At the r²SCAN+D3(BJ) level, C30H36Br2N2O4 in P-1 (remark: doubtful: the cell isn't fully relaxed) shows a volume per atom of 9.2 Å^3/atom. Experiment gives it a volume of 9.52 Å³/atom (153 K, diffraction). According to r²SCAN+D3(BJ), C20H28O4 in P-1 has a volume per atom of 8.2 Å^3/atom. At the SevenNet-0 (machine-learned potential) level, SnZnO2 in Pmmn shows a volume per atom of 14.8 Å^3/atom. According to hybrid DFT (HSE06), BiSnCsBr6 in P-31c has a volume per atom of 45.1 Å^3/atom.